{"formula": "Mo", "xc": "DFT-PBEsol", "a-axis length [Å]": 3.131, "theoretical density [g/cm³]": 10.38, "mean NN distance [Å]": 2.712, "mean nearest-neighbour (NN) distance of molybdenum for a coordination number of 8 [Å]": 2.712, "measured": "a = 3.146 Å (X-ray powder camera), density 10.2 g/cm³ (bc cubic, 293 K)"}
{"formula": "LaZn", "sg": "Pm-3m", "case": "at 4 GPa", "xc": "DFT-PBEsol", "a-axis length [Å]": 3.608, "theoretical density [g/cm³]": 7.224, "mean NN distance [Å]": 3.124, "min. La–1NN distance [Å]": 3.124, "maximum first-shell La–neighbour separation r_max [Å]": 3.124, "ΔV/V_0 [%]": -6.380, "measured": "LaZn (B2, Pm-3m) at ambient pressure: a = 3.76 Å"}
{"formula": "wurtzite BP", "sg": "P63mc", "case": "at 16 GPa", "xc": "DFT-PBEsol", "a-axis length [Å]": 3.094, "c lattice constant [Å]": 5.139, "theoretical density [g/cm³]": 3.258, "mean NN distance [Å]": 1.901, "min. B–1NN distance [Å]": 1.901, "maximum first-shell B–neighbour separation r_max [Å]": 1.919, "measured": "BP (sphalerite, F-43m) at ambient pressure: density 2.97 g/cm³ (theoretical (X-ray) density)"}
{"formula": "zinc-blende ZnS", "case": "at 1.5 GPa", "xc": "DFT-PBEsol", "a-axis length [Å]": 5.327, "theoretical density [g/cm³]": 4.282, "mean NN distance [Å]": 2.306, "min. S–1NN distance [Å]": 2.306, "maximum first-shell S–neighbour separation r_max [Å]": 2.306, "ΔV/V_0 [%]": -1.793, "measured": "ZnS (zincblende, F-43m) at ambient pressure: a = 5.415 Å (298 K); ZnS (α, cubic, F-43m) at ambient pressure: density 4.09 g/cm³ (293 K)"}